With AM05, we obtain for a two-dimensional (2D) nanosheet of CdTiCl₆ an electron affinity of 5.70 eV.
With GGA-PBEsol, we obtain for a CsRbPt₃S₄(110) slab (Fmm2) (8.3-Å-thick slab) an average nearest-neighbor distance of 2.542 Å, a slab thickness between the outermost nuclei of 6.855 Å and a minimum atomic pair distance r_min of 2.254 Å.
Calculations on a BiCuSeO(100) slab (P4/nmm) (5.9-Å-thick slab) with GGA-PBE yield a work function of 3.99 eV.
Calculations on Sc₅InN₆ (C2/m) with GGA-PBEsol yield a theoretical minimum direct energy gap of 1.172 eV.
Calculations on a germanium diselenide(110) slab (I-42d) (15.0-Å-thick slab) with HSE yield an IP of 6.81 eV.
With GGA-PBEsol, we obtain for Li substituting for Cd (site 4 of 6) in Cd6S5Te (P3m1) (4.17% Li) (remark: doubtful: the moment doesn't fit the electron count, so bands are partly filled on this k-mesh) a net magnetic moment of the simulation cell (spin only) of 0.557 Bohr magnetons and a highest spin magnetic moment among all atomic sites of 0.059 Bohr magnetons.
Calculations on a two-dimensional (2D) nanosheet of ZrSnS₂Se₂ (P2/m) (1 monolayer) with PBE+rVV10L (remark: doubtful) yield a work function of 6.16 eV.
Calculations on a fluorite-type platinum dialuminide(110) slab (Fm-3m) (12.5-Å-thick slab) with rev-vdW-DF2 (remark: doubtful: the k-mesh, or the interpolation on it, may be too coarse) yield a DOS within ~0.2 eV of EF of 0.430 states/eV per atom.
Calculations on a WRuO₄(100) slab (Cmmm) (6.8-Å-thick slab) with GGA-PBE yield a work function of 5.67 eV.
With GGA-PBEsol, we obtain for the neutral fluorine interstitial in ZnGePAs (R3m) (28-atom host supercell) a DOS within ~0.4 eV of EF of 0.136 states/eV per atom.
With GGA-PBE, we obtain for a neutral hafnium-on-titanium antisite defect (site 1 of 2) in ordered Hf₀.₂₅Ti₀.₇₅O₂ (P-4m2) (48-atom cell, μi = μi(pure element)) (remark: doubtful) an energy of formation of -1.37 eV.
With HSEsol, we obtain for an ordered In₀.₅Ga₀.₅As₀.₅Sb₀.₅(010) slab (Pmm2) (11.0-Å-thick slab) an IP of 4.85 eV.
Calculations on a gallium(III) phosphide(110) slab (15.4-Å-thick slab) with HSE06@PBE yield an IP of 5.74 eV. Experiment gives it an ionisation energy of 6.01 eV ((110) face).
With GGA-PBE, we obtain for a nitrogen atom occupying a sulfur lattice site (site 3 of 5) in ordered Cd₀.₈Hg₀.₂S (Cm) (1 out of 15) a ΔE_sub of 3.73 eV.
With GGA-PBEsol, we obtain for the (010) surface of HfTiO4 (Pc) (9.4 Å film) an IP of 7.62 eV.
With MACE-MPA-0 (machine-learned potential), we obtain for fcc scandium a modulus of rigidity (Hill average) of 26.12 GPa, a Young's modulus (Voigt–Reuss–Hill average) of 66.56 GPa, a second-order elastic constant C11 of 65.41 GPa, a second-order elastic constant C12 of 41.01 GPa, a second-order elastic constant C44 of 43.22 GPa and a Poisson's ratio (Voigt–Reuss–Hill average) of 0.274. As measured, Sc (P63/mmc) has a Poisson's ratio of 0.279 (polycrystal, 295 K). As measured, Sc (α, P63/mmc) has a Young's modulus of 74.4 GPa (300 K). As measured, Sc (α, hcp, P63/mmc) has a shear modulus of 29.4 GPa (300 K).
Calculations on a phosphorus atom occupying a selenium lattice site (site 1 of 6) in ordered W₀.₇₅Mo₀.₂₅Se₁.₅Te₀.₅ (P3m1) (x_P = 5.56%) with DFT-LDA (remark: doubtful) yield a net magnetic moment of the simulation cell (spin only) of 0.001 Bohr magnetons and a highest spin magnetic moment among all atomic sites of 0.000 Bohr magnetons.
With GGA-PBEsol, we obtain for Mg3Cu5 (Amm2) an a of 2.874 Å, a length of lattice vector b of 11.90 Å, a unit-cell edge length c of 6.588 Å, a mass density of 5.758 g/cm^3, an average nearest-neighbor distance of 2.562 Å and a minimum atomic pair distance r_min of 2.522 Å.
With SevenNet-0+D3(BJ) (machine-learned potential), we obtain for a corundum-type indium(III) oxide(0001) slab (R-3c) (4.8-Å-thick slab) a surface formation energy of 1.31 J/m^2.
With GGA-PBEsol, we obtain for AlB₃N₄ (Cm) a volume per atom of 7.0 Å3/atom.
With r²SCAN, we obtain for a neutral selenium-on-tellurium antisite defect in ordered MgSe₀.₅Te₀.₅ (Pmn2₁) (32-atom cell, μi = μi(pure element)) an energy of formation of -0.84 eV.
With GGA-PBEsol, we obtain for an Y₂Sc₂InN₅(100) slab (C2/m) (19.1-Å-thick slab) a theoretical electronic band gap of 0.00 eV.
With SevenNet-0 (machine-learned potential), we obtain for Ti₃CrN₄ (C2/m) a ΔEf of -1.43 eV atom⁻¹.
Calculations on Pt₃NiSi₄ (Pm) with PET-OMat-S (machine-learned potential) yield a bulk modulus K of 170 GPa.